Within DFT-PBEsol, Cu3Sn4 intermetallic in C2/m (remark: without LO-TO splitting) is found to have a highest zone-center phonon of 209 cm⁻¹. Al3SbS4Se2 in Cm was studied in DFT-HSE06 (remark: without LO-TO splitting), where its highest zone-center phonon equals 511 cm⁻¹. CaZr2TeO8 in Cmmm was studied in DFT-r2SCAN (remark: without LO-TO splitting), where its highest zone-center phonon equals 793 cm⁻¹. D022 TaAl3 in I4/mmm was studied in PET-OMat-S (machine-learned potential) (remark: without LO-TO splitting), where its highest zone-center phonon equals 348 cm⁻¹. La2CaSnO6 (lanthanum calcium tin oxide) in R-3 was studied in PET-OMAD-S (machine-learned potential) (remark: without LO-TO splitting), where its highest zone-center phonon equals 592 cm⁻¹. Within HISS, LuTaN2 (lutetium tantalum nitride) in P63/mmc (remark: without LO-TO splitting) is found to have a highest zone-center phonon of 719 cm⁻¹. tetragonal perovskite KNbO3 (ε_[001] = -3%, uniaxial) was studied in PET-MAD-S 1.6 (machine-learned potential) (remark: without LO-TO splitting), where its highest zone-center phonon equals 559 cm⁻¹. As measured, unstrained KNbO3 (orthorhombic perovskite, Amm2) has a highest zone-centre phonon of 600 cm⁻¹ (ceramic, 300 K, Raman). Cu2CdSnS2Te2 in Fmm2 was studied in DFT-r2SCAN (remark: without LO-TO splitting), where its highest zone-center phonon equals 293 cm⁻¹. ZrV5 intermetallic in Cmmm was studied in PET-OMat-S (machine-learned potential) (remark: without LO-TO splitting), where its highest zone-center phonon equals 270 cm⁻¹. Within Tersoff (force field), SC16 GaAs (ε_[001] = +1%, uniaxial) (remark: without LO-TO splitting) is found to have a highest zone-center phonon of 389 cm⁻¹. Experiment gives unstrained GaAs (F-43m) a highest zone-centre phonon of 269.1 cm⁻¹ (polycrystal, 295 K, micro-Raman). Within DFT-PBEsol, rhombohedral Al4C3 (ε_[1-100] = -0.5%, uniaxial) (remark: without LO-TO splitting) is found to have a highest zone-center phonon of 859 cm⁻¹. In experiments on unstrained Al4C3 (R-3m), the highest zone-centre phonon is 864.4 cm⁻¹ (powder, Raman). Within PET-OMat-S (machine-learned potential), LuNi2Si2 in I4/mmm (+1% uniaxial strain along [100]) (remark: without LO-TO splitting) is found to have a highest zone-center phonon of 436 cm⁻¹. AuAsS2 in Pm (on the lattice of AuPS2) was studied in HSE06+D3 (remark: without LO-TO splitting), where its highest zone-center phonon equals 461 cm⁻¹. α-PtO2 in P-3m1 was studied in rev-vdW-DF2 (remark: without LO-TO splitting), where its highest zone-center phonon equals 554 cm⁻¹. In the lab, PtO2 (P-3m1) shows a highest zone-centre phonon of 560 cm⁻¹ (α, Eg, highest of Raman-active modes only, Raman scattering). Within PET-OMAD-S (machine-learned potential), Al2SSe2 in Imm2 (in the Ga2SSe2 lattice) (remark: without LO-TO splitting) is found to have a highest zone-center phonon of 478 cm⁻¹. Cs2NaRhCl6 in P-3m1 was studied in DFT-r2SCAN (remark: without LO-TO splitting), where its highest zone-center phonon equals 304 cm⁻¹. BaPb2V6O18 (barium lead vanadium oxide) in C2 was studied in DFT-r2SCAN (remark: without LO-TO splitting), where its highest zone-center phonon equals 983 cm⁻¹. Within DFT-r2SCAN, ordered Sn0.5Ge0.5O2 in P21212 (remark: without LO-TO splitting) is found to have a highest zone-center phonon of 775 cm⁻¹. Within optB88-vdW, HfZrSe2Te2 in P-3m1 (remark: without LO-TO splitting) is found to have a highest zone-center phonon of 221 cm⁻¹. Within DFT-r2SCAN, AgCuCl6 (silver copper chloride) in R-3 (remark: without LO-TO splitting) is found to have a highest zone-center phonon of 287 cm⁻¹. Within DFT-PBEsol, ordered GaAs0.8Sb0.2 in R3m (remark: without LO-TO splitting) is found to have a highest zone-center phonon of 263 cm⁻¹. Within PET-OMAD-S (machine-learned potential), wurtz-stannite Ag2CdSiS4 (shear strain of +1.2% between the [010] and [100] directions) (remark: without LO-TO splitting) is found to have a highest zone-center phonon of 511 cm⁻¹. Within HISS, Ca4La2AlInO2 in I4/mmm (remark: without LO-TO splitting) is found to have a highest zone-center phonon of 333 cm⁻¹. Within DFT-PBEsol, Cd2HgZnTe4 (cadmium mercury zinc telluride) in P3m1 (shear strain of +4.5% between the [0001] and [11-20] directions) (remark: without LO-TO splitting) is found to have a highest zone-center phonon of 178 cm⁻¹.